Calculated properties

Within PBE+D4, 3C-silicon carbide (+3% biaxial strain in the (110) plane, other dimensions held) is found to have a computed direct gap E_g,dir of 4.244 eV. In the lab, unstrained SiC (cubic, F-43m) shows a smallest direct gap of 6.0 eV (300 K).
orthorhombic ZrPtGe2 in Pmn2_1, orthorhombic (+4.5% shear strain between [010] and [100]) was studied in PBEsol+SOC, where its electronic density of states near the Fermi level (within about 0.2 eV) equals 0.413 states/eV per atom.
Within MACE-MPA-0 (machine-learned potential), ScNbO4 in Pmn21 (remark: without LO-TO splitting) is found to have a maximum zone-center phonon frequency (no LO-TO splitting) of 779 cm⁻¹.
ferroelectric orthorhombic hafnia (+2% biaxial strain in the (001) plane) was studied in PET-OMat-S (machine-learned potential), where its atomic volume equals 11.6 Å³/atom. Experimentally, unstrained HfO2 (P21/c) has a volume of 11.53 Å³/atom (diffraction).
Within PBE, Pd8In3Bi in P-6m2 is found to have an atomic volume of 17.6 Å³/atom.
Within LDA, tetragonal IrRhAl2 in P4/mmm, tetragonal is found to have an electronic density of states near the Fermi level (within about 0.2 eV) of 0.269 states/eV per atom and a mean carrier speed at the Fermi energy of 4.567 10⁵ m/s.
Within LDA, hexagonal KCo2Ga9 in P6/mmm, hexagonal is found to have an electronic density of states near the Fermi level (within about 0.4 eV) of 0.247 states/eV per atom.
Within rev-vdW-DF2, tetragonal GeC3 in P-4m2, tetragonal is found to have a formation enthalpy of 0.87 eV atom⁻¹.
An atomically thin sheet of WSSe (+3% uniaxial strain in its plane, at right angles to a shortest lattice vector) was studied in GFN1-xTB (tight binding), where its lowest optical phonon frequency at Γ (imaginary shown as negative) equals 95.33 cm⁻¹.
rhombohedral Ge2GaSbTe5 in R3m, rhombohedral was studied in rev-vdW-DF2, where its formation enthalpy equals -0.12 eV atom⁻¹.
Within PBE+D3(BJ), trigonal ZrRe2O8 in P-3m1, trigonal (remark: doubtful) is found to have a mean nearest-neighbour distance of 1.805 Å and an average nearest-neighbor distance at the 4-coordinate Re site of 1.786 Å.
Ti4CN3 in Pmmm was studied in LDA, where its electronic density of states near the Fermi level (within about 0.2 eV) equals 0.391 states/eV per atom.